1. As2O3 (Cc, no. 9): HSE06+D3 volume per atom 16.0 Å³ per atom; vs lab value: As2O3 (P21/c): volume = 16.34 Å³/atom (298 K, diffraction)
2. Ga3S4 (Cmcm): r2SCAN+rVV10 theoretical electronic band gap 1.78 eV
3. Al2VO4 (R-3m): r2SCAN+U volume per atom 10.7 Å³ per atom
4. PtIn2Se5 (R-3m): r2SCAN+rVV10 ρ_calc 6.53 g cm⁻³, decomposition energy ΔEd (compound minus competing phases) 188 meV/atom, atomization energy per atom 3.52 eV atom⁻¹, N(EF) 0.17 per eV per atom
5. Cs6MgGe6Si2 (Pa-3): HSE06 ΔEf -0.19 eV atom⁻¹
6. ZrIBr (P31m, no. 157): r²SCAN net magnetic moment μ 0.00 μB per atom
7. MoReO6 (Pn-3, no. 201): r2SCAN+U ρ_calc 5.98 g cm⁻³, decomposition energy ΔEd (compound minus competing phases) 29 meV/atom, N(EF) 0.16 per eV per atom
8. ZrOSe (P4/nmm, no. 129): r2SCAN+rVV10 ΔEf -2.68 eV atom⁻¹
9. Ag2ZnPtO4 (P2/m), no spin: r²SCAN ΔEf -0.76 eV atom⁻¹
10. KAl2IrO6 (P312, no. 149): r2SCAN+rVV10 (remark: the magnetic order is undecided) maximum on-site magnetic moment 0.86 μ_B, saturation magnetisation μ_0M_s 0.17 T, E(lowest non-FM order) − E(FM) 1 meV per magnetic atom
11. TiVN2 (R-3m, no. 166), double counting: fixed, bands: r2scan, kelvin: 600: r2SCAN+DMFT at 600 K with a fixed double counting relative DMFT spectral weight of the magnetic ions at the poorer gap edge (taken as 0 for no gap or a gap set by a wide band) 0.00 %
12. Sb2SeBr (R-3m, no. 166): r2SCAN+D4 ΔEf -0.32 eV atom⁻¹
13. K2Mo2O7 (C2/c, no. 15): HSE06 theoretical direct band gap 5.64 eV, ρ_calc 3.06 g cm⁻³, decomposition energy ΔEd (compound minus competing phases) -3 meV/atom
14. VMn3C(1 1 0) surface (P4/mmm, no. 123): r²SCAN γ_surf 1.89 J m⁻²
15. Na3Os5Pb2 (P3m1, no. 156): r²SCAN net magnetic moment μ 0.00 μB per atom
16. Zr4RuSi4 (C2/m, no. 12): r²SCAN theoretical electronic band gap 0.00 eV
17. CuAlSn2 (I4/mmm, no. 139): r²SCAN net magnetic moment μ 0.00 μB per atom
18. MnO (C2/c, no. 15): r²SCAN ρ_calc 4.75 g cm⁻³, decomposition energy ΔEd (compound minus competing phases) 43 meV/atom, atomization energy per atom 4.90 eV atom⁻¹; vs lab value: MnO (Fm-3m): cohesive energy = 915.1 kJ/mol (298.15 K, atomisation enthalpy at 298 K); MnO (manganosite, Fm-3m): density = 5.365 g/cm³ (from cell volume)
19. Be2V(PO4)2 (P-3, no. 147), double counting: following, bands: r2scan, kelvin: 600: r2SCAN+DMFT at 600 K, paramagnetic maximum persistent local magnetic moment along one axis in the paramagnetic state (DMFT) 3.00 μ_B, largest equal-time local moment ⟨m_z²⟩^(1/2) from dynamical mean-field theory (DMFT) 3.03 μ_B
20. ScFeGe(11-21) surface (P-62m, no. 189): r²SCAN γ_surf 1.55 J m⁻²
21. CsAg (Fm-3m, no. 225): r²SCAN theoretical direct band gap 1.24 eV
22. CuGaO3 (Pna21): r²SCAN ρ_calc 6.03 g cm⁻³, decomposition energy ΔEd (compound minus competing phases) 96 meV/atom, atomization energy per atom 4.31 eV atom⁻¹
23. Cu2PtSi (Cmcm, no. 63): r²SCAN ρ_calc 11.48 g cm⁻³, decomposition energy ΔEd (compound minus competing phases) 90 meV/atom, atomization energy per atom 4.79 eV atom⁻¹, N(EF) 0.35 per eV per atom
24. Si3S4 (C2): r2SCAN+rVV10 ρ_calc 2.33 g cm⁻³, decomposition energy ΔEd (compound minus competing phases) 31 meV/atom, atomization energy per atom 4.44 eV atom⁻¹